DFT (r2SCAN) predicts that TeO3 (space group R-3c) ([0001]–[11-20] shear strain: +3.38%) has a calculated E_gap of 1.9 eV. When unstrained TeO3 (VF3-type rhombohedral (phase I, beta-TeO3), R-3c) is measured, the band gap is 3.25 eV (powder). r²SCAN+rVV10 gives GePbO2 (space group P4mm) a calculated E_gap of 1.2 eV. optB86b-vdW predicts that rhombohedral graphite (C) (space group R-3m) (started as R-3m (form 2)) has a calculated E_gap of 0.0 eV. In the lab, C (diamond, Fd-3m) shows a band gap of 5.48 eV (0 K). DFT (r2SCAN) gives skutterudite CoSb3 a calculated E_gap of 0.4 eV. Experiment gives it a band gap of 0.2 eV (skutterudite, approximate value).